DFT results

Compound & Space group & System & Theory & Remark & Result & measured \\
\hline
Cu2PbAs2 & I-42d & - & GGA-PBEsol & - & density of states within about 0.2 eV of the Fermi level 0.384 states/eV per atom & - \\
Be3Hg3SeTe5 & P3m1 & [0001] axis strained uniaxially by +2% & HSE & - & calculated band gap 0.2 eV & - \\
Pb4SnS3Se2 & I4/mmm & +2.4% biaxial strain in the (110) plane & r²SCAN & - & calculated smallest direct gap 0.483 eV & - \\
Pb4HgSeTe4 & I4mm & - & r²SCAN & - & density of states within about 0.2 eV of the Fermi level 0.319 states/eV per atom & - \\
Ag3CuS2 & I41/a & +0.8% biaxial strain in the (001) plane & GGA-PBEsol & - & onset of strong absorption (10 per μm) 1.703 eV; reflectance at 589 nm 41.40 %; refractive index at 589 nm 4.156; refractive index at 193 nm 1.730; extinction coefficient at 193 nm 1.730 & - \\
Mg2SnGeS6 & R3 & - & PET-OMat-S (machine-learned potential) & doubtful: it includes the strain energy of another functional's geometry & formation energy -0.7 eV/atom & - \\
Ru & Fm-3m & +1% biaxial strain in the (111) plane, other dimensions held & r²SCAN & - & mean distance to the nearest neighbour 2.686 Å; shortest distance from Ru to its first shell of neighbours 2.686 Å; longest distance from Ru to its first shell of neighbours 2.703 Å & - \\
magnesium fluorozirconate & P4/mmm & +2.4% biaxial strain parallel to (001), zero out-of-plane strain & HSE & - & calculated smallest direct gap 2.267 eV & - \\
TaMnIr2 & Pmmm & - & PBEsol+DMFT & not the ground state & calculated band gap 0.0 eV & - \\
HfPd2CoSi4 & Pm & - & LDA & doubtful: it includes the strain energy of another functional's geometry & formation energy -0.6 eV/atom & - \\
Sr2Zn2GeSn & P-6m2 & - & HSE & - & density of states within about 0.2 eV of the Fermi level 0.172 states/eV per atom; shear modulus (Hill average) 35.09 GPa; Young's modulus (Hill average) 83.08 GPa; elastic constant C11 115.1 GPa; elastic constant C12 24.05 GPa; elastic constant C13 20.66 GPa & - \\
Ta2V2CrRh & P-1 & - & HSE & - & density of states within about 0.4 eV of the Fermi level 0.464 states/eV per atom & - \\
TaCo4Si5 & P4/mmm & on the lattice of TaCo4Al5 & HSE & - & density of states within about 0.2 eV of the Fermi level 0.217 states/eV per atom; spin polarisation near the Fermi level 40.88 %; largest spin moment on one atom 1.174 μB & - \\
Fe2PdCo6 & C2/m & - & GGA-PBEsol & - & density 9.463 g/cm³; mean distance to the nearest neighbour 2.445 Å; lattice constant a 7.941 Å; lattice constant b 3.539 Å; lattice constant c 7.536 Å; β of the conventional cell 108.7 ° & - \\
Hf3PdCoCuAl3 & P-6 & - & BEEF-vdW & - & density of states within about 0.2 eV of the Fermi level 0.407 states/eV per atom & - \\
Cu2InGaTe4 & Pmm2 & - & GGA-PBEsol & - & calculated band gap 0.0 eV & Cu2InGaTe4 (alloy, I-42d): band gap 1.27 eV (film, optical absorption) \\